Computed values

Within DFT-PBEsol, In2GaN3 (Cc) is found to have an atomic volume of 14.0 Å³/atom.
Within Vashishta (force field), silicon(IV) oxide (Pccn) (biaxially strained by +3% in the (100) plane) is found to have an atomic volume of 14.1 Å³/atom. Experimentally, unstrained SiO2 (P3221) has a volume of 13.03 Å³/atom (diffraction).
ordered InP₀.₆As₀.₄ (R3m) (pressure: 1.5 GPa) was studied in DFT-PBEsol, where its atomic volume equals 25.9 Å³/atom.
Ni₃CoSi₈ (C2/m) (biaxially strained by -0.75% in the (010) plane) was studied in DFT-PBE, where its atomic volume equals 13.1 Å³/atom.
Within MACE-MPA-0 (machine-learned potential), AlGa₂Sb₃ (Imm2) is found to have an atomic volume of 29.8 Å³/atom.
Within PET-OMat-S (machine-learned potential), AlGaNP (P3m1) (-2.4% axial strain in the [11-20] direction) is found to have an atomic volume of 15.7 Å³/atom.
GePbCSn (P3m1) (at 1 GPa) was studied in rev-vdW-DF2, where its atomic volume equals 22.6 Å³/atom.
GeSiO4 (I-4m2) was studied in rigid-ion Morse (force field), where its atomic volume equals 9.6 Å³/atom.
Within PET-MAD-S 1.6 (machine-learned potential), orthorhombic lanthanum orthotantalate is found to have an atomic volume of 13.6 Å³/atom. When it is measured, the volume is 13.63 Å³/atom (diffraction).
Sr2MoMnO6 (P4/mmm) was studied in PET-OMat-S (machine-learned potential), where its atomic volume equals 13.0 Å³/atom. When Sr2MoMnO6 (P21/c) is measured, the volume is 12.81 Å³/atom (diffraction).
RbAgI2 (P-3m1) (at 3 GPa) was studied in DFT-PBE, where its atomic volume equals 34.4 Å³/atom.
nickel monosilicide (Fm-3m) was studied in DFT-PBE, where its atomic volume equals 13.3 Å³/atom. When NiSi (Pnma) is measured, the volume is 12.09 Å³/atom (diffraction).